First-principles data

r2SCAN+rVV10 predicts that Pb₂SeBr₂ [R3̄m] has a cell parameter a of 4.368 Å, a c lattice constant of 29.65 Å, a density of 6.643 g cm⁻³, a mean nearest-neighbour distance of 3.048 Å, a distance from selenium to the closest atom in its first coordination shell of 3.087 Å and a maximum distance from Se to its first-shell neighbors of 3.087 Å.
r²SCAN predicts that TiSiGe [Amm2] (biaxial ε∥ = +0.75%, (010) plane) has a maximum distance from Ge to its first-shell neighbors of 3.281 Å and a perpendicular strain ε⊥ along the (010) normal of -0.425 %.
EAM (force field) predicts that Fe₆PtPd [Cm] has a polycrystalline transverse sound velocity of 1.995 km/s and a Debye temperature from elastic constants of 290.1 K.
EAM (force field) gives Co₂PtNi₄ [Imm2] a bulk modulus K of 186 GPa.
SCAN predicts that Mg₄Au₃Ge [R3̄m] (remark: doubtful: it includes the strain energy of another functional's geometry) has a formation enthalpy of -0.6 eV per atom.
rev-vdW-DF2 predicts that WOBr₄ (tungsten(VI) oxytetrabromide) [I4] (biaxial ε∥ = -0.75%, (001) plane) has a conduction-band effective mass of 0.80 m0.
r2SCAN+rVV10 predicts that alpha-SnSe [Pnma] (+0.75% uniaxial strain along [001]) has a conduction-band effective mass of 0.23 m0.
MACE-MPA-0+D3(BJ) (machine-learned potential) gives BiNbO₄ (bismuth niobate) [Cmc2₁] a formation enthalpy of -2.3 eV per atom.
WC predicts that CaPdAgPb2 [I-4m2] has a formation enthalpy of -0.2 eV per atom.
r²SCAN gives YCo₃Ni₂ [P6/mmm] (uud state) a N(E) within ~0.2 eV of EF of 0.825 states/eV per atom, a spin polarisation near the Fermi level of -32.82 % and a largest local magnetic moment (spin contribution) of 1.789 Bohr magnetons.
r²SCAN gives BeCd₅Se₆ [P3m1] a directionally averaged hole effective mass (harmonic mean) of 0.333 m0.
PBEsol predicts that delta-tungsten carbide (biaxial ε∥ = +1.5%, (112̄0) plane) has a N(E) within ~0.2 eV of EF of 0.142 states/eV per atom, an E_strain of 12.23 meV per atom and an average in-plane stress (σxx + σyy)/2 (tensile > 0) of 13.29 GPa.
Experimentally, unstrained Bi4Se3 (R-3m) has a volume of 30.08 Å³/atom (diffraction). rVV10 predicts that laitakarite (Bi4Se3) [R-3m] (+1.2% uniaxial strain along [11-20]) has an average volume per atom of 32 A^3/atom.
r2SCAN-L gives Ta4Mo3 [I4/mmm] (-1% uniaxial strain along [100]) an average volume per atom of 17 A^3/atom.
BEEF-vdW predicts that full-Heusler FeCo₂In has a C12 of 125.8 GPa, a C44 of 88.08 GPa, a largest local magnetic moment (spin contribution) of 2.846 Bohr magnetons, a polycrystalline Poisson's ratio ν (Hill average) of 0.319, a vL (polycrystal) of 5.119 km/s and a polycrystalline transverse sound velocity of 2.638 km/s.
r²SCAN predicts that BaRuF6 [R-3m] has a density of 5.031 g cm⁻³, a mean nearest-neighbour distance of 2.035 Å, a cell parameter a of 7.499 Å, a c lattice constant of 7.164 Å and an average of the 6 shortest interatomic distances from the Ru site of 1.928 Å.
PBEsol predicts that a sheet of Hf3TiS8 (-3% biaxial strain in its plane) has an IP of 5.8 eV.
PBEsol predicts that CrC (chromium monocarbide) [I4₁/amd] (remark: doubtful: the cell's symmetry or starting geometry may have kept it from a lower structure) has a density of 6.877 g cm⁻³, a mean nearest-neighbour distance of 1.946 Å, a cell parameter a of 2.932 Å, a c lattice constant of 14.38 Å and an average of the 2 shortest interatomic distances from the C site of 1.849 Å.
PBEsol predicts that Eu₂Pd₂Ag [C2/c] (remark: without LO-TO splitting) has a highest optical phonon frequency at Γ of 187 cm-1.
DD-r2SCANH gives C2H6O2S [Cmcm] a theoretical direct gap Eg,dir of 10.57 eV.
PBEsol predicts that NbSi₂C₃ [P3m1] (pressure: 6 GPa) has an average volume per atom of 11 A^3/atom.
PBEsol gives MgLa3O [Pm-3m] (-2% uniaxial strain along [001]) a N(E) within ~0.2 eV of EF of 0.766 states/eV per atom, an E_strain of 3.063 meV per atom and a uniaxial normal stress (compression negative) of -1.917 GPa.
Measurements on unstrained Cr2GaC (Cr2AlC type, P63/mmc) find a band gap of 0 eV (a metal, no gap). r²SCAN gives chromium gallium carbide MAX phase ((0001) in-plane biaxial strain of -3%, no out-of-plane cell relaxation) a theoretical energy gap of 0.0 eV.
PET-OMAD-S (machine-learned potential) gives a sheet of HfO2 an average two-dimensional elastic modulus E2D of 156.1 N/m.